BaSnF4 (space group Amm2, #38) | DFT (PBEsol) | calculated Eg^dir 4.256 eV
Fe4AsP (space group Imma) | r2SCAN meta-GGA (remark: not the ground state) | lowest ω_opt(Γ) (< 0 if imaginary) -105.5 cm⁻¹
Co3Si2 (space group R-3m) | DFT (PBEsol) | lowest ω_opt(Γ) (< 0 if imaginary) 79.37 cm⁻¹
LaPt4Zn (space group P-6m2, #187) | r2SCAN+SOC | density of states N(E) averaged over approximately EF ± 0.2 eV 0.626 states/eV per atom
SrTiP2O8 (space group P-3, #147) | SevenNet-l3i5 (machine-learned potential) | volume 13.2 A^3/atom [experiment: SrTiP2O8 (C2/c): volume 12.90 Å³/atom (293 K, diffraction)]
SrMg5P4 (space group P-3m1, #164) | DFT (PBEsol) | lowest ω_opt(Γ) (< 0 if imaginary) 87.99 cm⁻¹ | orientationally averaged electronic relative permittivity εr,∞ 8.667 | direction-averaged lattice contribution to the thermal conductivity at 300 K 2.756 W/(m K) | phonon thermal conductivity κph in the plane normal to c at 300 K 2.740 W/(m K) | lattice thermal conductivity κL along c at 300 K 2.786 W/(m K) | mean phonon thermal conductivity κph at 300 K, excluding phonon-isotope scattering 2.777 W/(m K)
HfPtSi (space group F-43m, #216), ε = +2% along [001], all other strain components zero | PET-MAD-S 1.6 (machine-learned potential) | strain energy 5.562 meV/atom | uniaxial stress (+ tensile, − compressive) 4.660 GPa
Nb2AlC (space group R-3m, #166), (0001) in-plane biaxial strain of +3% | DFT (PBEsol) | lowest ω_opt(Γ) (< 0 if imaginary) 172.1 cm⁻¹